Calculated properties

According to mBJ, Cs2LiIrC6N6 [Fm-3m] (remark: doubtful) has a mean electron mass of 1.83 m_e.

According to SevenNet-0 (machine-learned potential), Ni3Fe5 [C222] has a lowest optical phonon at the zone centre (negative if imaginary) of 95.13 cm⁻¹.

Experiment gives BTaO4 (I41/amd) a volume of 8.82 Å³/atom (diffraction). At the LDA level, BTaO4 [I41/amd] shows a volume of 8.6 Å³/atom.

At the GGA-PBE level, Bi4Ni3 [C2/m] (+2% biaxial strain in the (001) plane) shows a lattice constant a of 13.28 Å, a lattice constant b of 4.269 Å, a lattice constant c of 5.626 Å, a density of 10.98 g/cm³, a mean distance to the nearest neighbour of 2.750 Å and a shortest distance from Bi to its first shell of neighbours of 2.733 Å.